First-principles data

| formula | space group | system | method | result | experiment |
|---|---|---|---|---|---|
| C₃₆H₃₄N₂NiO₆ | No. 2 | - | r²SCAN+rVV10 shifted to the HSE06 gap | refractive index at long wavelengths 1.83; electronic permittivity 3.36; refractive index at 589 nm 1.95; birefringence at long wavelengths 0.340; birefringence at 589 nm 0.538; Abbe number 6.1 | - |
| iron ruthenium antimonide (FeRuSb₄) | No. 10 | 121Sb Mössbauer spectrum | r2SCAN | mean isomer shift against InSb -0.27 mm/s | - |
| Ca-Ir-Zn compound Ca₄Ir₂Zn₃ | No. 12 | - | r2SCAN | volume 23.3 Å³/atom | - |
| hafnium zirconium boride (HfZrB₄) | No. 191 | - | r2SCAN | states at Fermi level with spin-orbit coupling 0.09 per eV per atom; cohesive energy with spin-orbit coupling 7.13 eV/atom | - |
| Co-Ir-Ga compound CoIr₂Ga₄ | No. 166 | - | r2SCAN | electrons per atom (filled shells, Co 3d) 7.9; band centre from the Fermi level (filled shells, Co 3d) -1.91 eV; electrons per atom (filled shells, Ir 5d) 8.1; band centre from the Fermi level (filled shells, Ir 5d) -3.12 eV; electrons per atom (filled shells, Ga 4s) 1.0; band centre from the Fermi level (filled shells, Ga 4s) -7.55 eV | - |
| thallium copper vanadium oxide (TlCu₅V₃O₁₃) | No. 2 | - | r²SCAN+U | nearest neighbours (V–O) 1.66 Å; nearest neighbours (Cu–O) 1.89 Å; nearest neighbours (Tl–O) 2.78 Å | - |
| potassium magnesium phosphide (KMgP) | No. 129 | - | r2SCAN | hole mass (in the ab plane) 0.66 m_e; hole mass (along c) 13 m_e | - |
| cadmium zinc oxide (CdZn₃O₄) | No. 156 | - | r²SCAN + spin-orbit coupling | r2SCAN gap with the coupling 0.58 eV | CdZn3O4 (alloy, P63mc): band gap 2.46 eV (film, near-band-edge luminescence) |